Crystal & Space group & Case & Functional & Remark & Result & observed \\
\hline
KAgBr2 & P4/mmm & 1 + 1 superlattice & DFT (LDA) & - & formation energy -1.20 eV/atom & - \\
SrCu2O2 & I41/amd & - & rSCAN & - & hole mass (harmonic mean over directions) 0.805 m_e & - \\
hexagonal Ag2Y2SiGe & #187 & periodic 1/1 multilayer & DFT-HSE06 & - & volume 21.0 Å³/atom & - \\
LaAuO2 & P63/mmc & - & DFT-PBEsol & - & volume 18.9 Å³/atom & - \\
tetragonal LuSe2 & #129 & - & LAK & - & density of states within about 0.4 eV of the Fermi level 0.129 states/eV per atom & - \\
rhombohedral IrCo3TaNb & #160 & - & DFT-r2SCAN & - & density of states within about 0.4 eV of the Fermi level 0.929 states/eV per atom; spin polarisation near the Fermi level -17.71 %; largest spin moment on one atom 1.686 μB & - \\
orthorhombic GaRbS2 & #40 & - & DFT-PBEsol & - & hole mass (harmonic mean over directions) 1.514 m_e & - \\
FeCl2 & - & two-dimensional (2D) nanosheet, double layer, interlayer rotation 180°, Cl–Cl eclipsed across the interface & r2SCAN+rVV10 & - & net magnetic moment 1.33 μB/atom & - \\
rhombohedral Sn2Cr3V3 & #155 & periodic 1/1 multilayer & DFT-PBEsol & - & formation energy 0.00 eV/atom & - \\
orthorhombic OsN2 & #58 & - & PBEsol+SOC & doubtful: it includes the strain energy of another functional's geometry & formation energy 0.31 eV/atom & - \\
monoclinic CdZrHfC & #12 & periodic 2/2 multilayer & SOGGA & - & density of states within about 0.4 eV of the Fermi level 0.421 states/eV per atom & - \\
CrB-type YGe & Cmcm & - & PET-OMAD-S (machine-learned potential) & - & volume 22.0 Å³/atom & - \\
orthorhombic TiGeO4 & #65 & periodic 1/1 multilayer & SCAN & - & volume 9.9 Å³/atom & - \\
alpha′-FeCo & - & - & PBEsol+DMFT & - & largest lasting moment of a d shell in the paramagnet 2.323 μB; largest instantaneous moment of a d shell 2.622 μB & - \\
hexagonal AgAl & #187 & periodic 1/1 multilayer & DFT-HSE06 & - & volume 16.7 Å³/atom & AgAl (R-3m): volume 17.18 Å³/atom (diffraction) \\
monoclinic Ni2Co2VTaSi6 & #6 & periodic 1/1 multilayer & DFT-r2SCAN & - & density 6.547 g/cm³; mean distance to the nearest neighbour 2.318 Å; lattice constant a 6.617 Å; lattice constant b 3.820 Å; lattice constant c 6.747 Å; β of the conventional cell 109.1 ° & - \\